Computed values

Formula  Symmetry  Case  Method  Volume [A^3/atom]  measured
orthorhombic S2Cl2  Fdd2, no. 43  -  r2SCAN+D4  27.3  -
rhombohedral Pd3V2O8  R-3m, no. 166  -  r2SCAN+U  13.3  -
cubic IrB2  Fm-3m, no. 225  -  DFT-r2SCAN  10.6  -
tetragonal Na12Cu3Se8  I-4m2, no. 119  -  r2SCAN+rVV10  24.7  -
monoclinic Cu5Au4O11  C2, no. 5  -  DFT-r2SCAN  12.8  -
orthorhombic SrHgSiS4  Ama2, no. 40  -  r2SCAN+rVV10  23.8  -
Sr2ZnWO6  P21/c  -  DFT-PBE  12.9  volume 12.52 Å³/atom (diffraction)
trigonal Rb2Fe3Si2O9  P-3m1, no. 164  -  DFT-r2SCAN  12.8  -
Cu2Si2O5  P-1  -  DFT-r2SCAN  14.8  -
B7O9F3  R3  -  DFT-PBE  27.6  -
tetragonal Nb5ZnSi2  I4/mcm, no. 140  -  DFT-r2SCAN  16.3  -
orthorhombic U2Sb  Pnma, no. 62  -  DFT-r2SCAN  25.2  -
K2SiTe3  C2/m  -  DFT-r2SCAN  39.2  -
HgNO3  C2/m  -  r2SCAN+rVV10  15.2  HgNO3 (P21): volume 15.12 Å³/atom (diffraction)
rhombohedral TiMnH4  R-3m, no. 166  -  DFT-r2SCAN  7.2  -
cubic ScPtAuIn  F-43m, no. 216  -  DFT-PBE  18.8  -
ZrTaN3  Pnma  -  DFT-r2SCAN  10.6  -
orthorhombic InSbO4  Cmmm, no. 65  -  DFT-r2SCAN  12.3  -
rhombohedral NaMg4Sb3  R-3m, no. 166  non-spin-polarized  r2SCAN+rVV10  27.9  -
orthorhombic SiS2  -  -  HSE06+D3  23.2  volume 24.96 Å³/atom (diffraction)
monoclinic MnCr2O6  C2/m, no. 12  -  DFT-r2SCAN  9.9  -
trigonal Rb2CoPdCl6  P-3m1, no. 164  -  r2SCAN+U+rVV10  24.4  -
orthorhombic Tl2LaBr5  Pbam, no. 55  -  DFT-PBE  37.4  -
tetragonal KAuO  I4/mmm, no. 139  -  DFT-PBE  22.8  -
orthorhombic Th4Ni3Ir  Pmc2_1, no. 26  -  DFT-r2SCAN  22.1  -
tetragonal FeTi3N3  P4/mmm, no. 123  -  DFT-r2SCAN  9.9  -
tetragonal Li3AgMn2S4  I-4, no. 82  -  BEEF-vdW  19.2  -
orthorhombic Ag2BaPbSe4  I222, no. 23  -  DFT-r2SCAN  29.2  -
2H-NbS2  -  -  optB86b-vdW  18.9  -
cubic KSr3GeCl3  I4_132, no. 214  -  HSEsol  30.9  -
triclinic LiCdBO3  P-1, no. 2  -  DFT-r2SCAN  10.9  volume 10.99 Å³/atom (diffraction)
tetragonal URuRhZn  P4/nmm, no. 129  -  DFT-r2SCAN  16.6  -